Within r2SCAN, tetragonal PtAg₈ in I4/mmm is found to have a formation energy from the elements of -0.01 eV/atom. rhombohedral Mg₄VO₅ in R3̄m was studied in r2SCAN+U, where its formation energy from the elements equals -2.87 eV/atom. Within r2SCAN+rVV10, cubic MgCd₃S₄ in P4̄3m is found to have a formation energy from the elements of -1.00 eV/atom. Ti2Sn3 in Cmce was studied in r2SCAN+rVV10, where its formation energy from the elements equals -0.35 eV/atom. Within r2SCAN+U, ilmenite cobalt(II) titanate is found to have a formation energy from the elements of -2.51 eV/atom. In experiments on it, the formation enthalpy is -1208 kJ/mol (298 K, Kubaschewski's thermochemical tables). Within r2SCAN, hexagonal HoNiCu₄ in P6̄m2 is found to have a formation energy from the elements of -0.24 eV/atom. monoclinic Ag₂CdGeSeS₃ in Cm was studied in r2SCAN+rVV10, where its formation energy from the elements equals -0.40 eV/atom. Sr2ZnIrO6 in I4/m was studied in r2SCAN, where its formation energy from the elements equals -2.01 eV/atom. rhombohedral Na₅Sn₂ in R3̄m was studied in r2SCAN+rVV10, where its formation energy from the elements equals -0.24 eV/atom. Within r2SCAN+rVV10, Ca3SbN in P63/mmc is found to have a formation energy from the elements of -1.31 eV/atom. cubic Sc₆Mg₂N in Fm3̄m was studied in PBEsol, where its formation energy from the elements equals -0.47 eV/atom. Within r2SCAN, cubic Mg₂IrIn in F4̄3m is found to have a formation energy from the elements of -0.28 eV/atom. hexagonal lithium borocarbide (LiBC) in P6₃/mmc was studied in r2SCAN+rVV10, where its formation energy from the elements equals -0.45 eV/atom. Within r2SCAN, L12 titanium trialuminide in Pm3̄m is found to have a formation energy from the elements of -0.41 eV/atom. When TiAl3 (γ, I4/mmm) is measured, the formation enthalpy is -142.3 kJ/mol, or -0.3687 eV/atom. Sr2TmBiO6 in P21/c was studied in r2SCANh, where its formation energy from the elements equals -2.70 eV/atom. monoclinic Y₂ZnSi in P2₁/m was studied in r2SCAN, where its formation energy from the elements equals -0.66 eV/atom.